Calculated properties

Formula  Symmetry  Theory  Remark  Result  expt.
CeAl$_2$ (cerium dialuminide)  #227  BLYP  -  unit-cell parameter a 8.104 angstrom  a = 8.059 Å (Cu2Mg type)
empressite (AgTe)  -  B3LYP  it relaxed far from the starting structure  unit-cell parameter a 23.612 angstrom; length of lattice vector b 8.949 angstrom; unit-cell parameter c 5.019 angstrom  a = 20.1, b = 8.882, c = 4.614 Å (diffraction, on the paper's own axes)
half-Heusler MnIrSn  -  vdW-DF-cx  -  unit-cell parameter a 6.077 angstrom  a = 6.182 Å (diffraction)
Bi$_2$Mo$_3$O$_{12}$ (dibismuth trimolybdenum dodecaoxide)  #14  DFT (PBEsol)  -  unit-cell parameter a 7.697 angstrom; unit-cell parameter c 11.887 angstrom; β 114.57 deg  -
half-Heusler LuPtBi  F-43m  vdW-DF2  -  unit-cell parameter a 6.882 angstrom  a = 6.578 Å (single crystal, X-ray diffraction)
Nb2AlC MAX phase  P63/mmc  r2SCAN+rVV10  -  unit-cell parameter a 3.097 angstrom; unit-cell parameter c 13.937 angstrom  a = 3.107, c = 13.888 Å (X-ray diffraction)
Gd$_5$Si$_3$  #193  r2SCAN+rVV10  -  unit-cell parameter a 8.588 angstrom; unit-cell parameter c 6.325 angstrom  a = 8.513, c = 6.421 Å (diffraction)
Fe2VSn  Fm-3m  revPBE+D3  -  unit-cell parameter a 5.922 angstrom  a = 5.959 Å (diffraction)
NaCl-type ytterbium monophosphide  -  revPBE  -  unit-cell parameter a 5.667 angstrom  a = 5.555 Å (NaCl type)
La$_2$Ti$_2$O$_7$ (lanthanum dititanate)  #4  AM05  -  unit-cell parameter a 7.732 angstrom; length of lattice vector b 5.526 angstrom; unit-cell parameter c 13.061 angstrom; β 98.55 deg  a = 7.81, b = 5.55, c = 13.02 Å (X-ray diffraction, on the paper's own axes)
rock-salt lead(II) telluride  #225  rev-vdW-DF2  -  unit-cell parameter a 6.518 angstrom  a = 6.461 Å (single crystal, undoped)
Sr$_2$(VO)$_3$(SeO$_3$)$_5$  #62  r2SCAN+U  -  unit-cell parameter a 16.825 angstrom; length of lattice vector b 10.676 angstrom; unit-cell parameter c 9.076 angstrom  a = 16.921, b = 10.644, c = 9.059 Å (293 K, diffraction, on the paper's own axes)
Sr$_2$CdGe$_2$OS$_6$  #113  BEEF-vdW  -  unit-cell parameter a 9.794 angstrom; unit-cell parameter c 6.326 angstrom  a = 9.608 Å (single crystal, 296 K, single-crystal X-ray diffraction)
chalcopyrite cadmium silicon arsenide  -  vdW-DF2  -  unit-cell parameter a 6.152 angstrom; unit-cell parameter c 11.381 angstrom  a = 5.884, c = 10.882 Å (chalcopyrite, 298 K)
Gd$_2$CuO$_4$ (gadolinium cuprate)  #139  r2SCAN0  -  unit-cell parameter a 3.874 angstrom; unit-cell parameter c 11.808 angstrom  a = 3.89, c = 11.85 Å (tetragonal)
RuIn3  P42/mnm  r2SCANh  -  unit-cell parameter a 7.002 angstrom; unit-cell parameter c 7.270 angstrom  a = 6.995, c = 7.236 Å (powder X-ray diffraction)
α-zinc molybdate  -  r2SCAN+rVV10  -  unit-cell parameter a 6.922 angstrom; length of lattice vector b 8.310 angstrom; unit-cell parameter c 9.609 angstrom; interaxial angle alpha 96.45 deg; β 107.10 deg; lattice angle γ 101.52 deg  -
InP (indium(III) phosphide)  -  r2SCANh  -  unit-cell parameter a 5.893 angstrom  a = 5.869 Å (zincblende, table headed low temperature)
Tl$_3$TaS$_4$  #217  RPBE  -  unit-cell parameter a 8.085 angstrom  a = 7.67 Å (diffraction)
olivine-type Mg$_2$GeSe$_4$  -  HSE06 hybrid DFT  -  unit-cell parameter a 13.520 angstrom; length of lattice vector b 7.865 angstrom; unit-cell parameter c 6.329 angstrom  -
ZrCl4  P2/c  revTPSS  it relaxed far from the starting structure  unit-cell parameter a 7.576 angstrom; length of lattice vector b 8.982 angstrom; unit-cell parameter c 6.305 angstrom; β 105.08 deg  a = 6.361, b = 7.407, c = 6.256 Å (X-ray diffraction, on the paper's own axes)
TiN (titanium mononitride)  -  LAK  -  unit-cell parameter a 4.263 angstrom  a = 4.22 Å
B1 sodium bromide  -  AM05  -  unit-cell parameter a 6.016 angstrom  a = 5.95 Å (rock salt, X-ray diffraction)
Cs$_2$NaBiCl$_6$ (cesium sodium bismuth chloride)  #225  vdW-DF3-opt2  -  unit-cell parameter a 10.779 angstrom  a = 10.839 Å (cubic double perovskite, single crystal, 300 K, X-ray diffraction)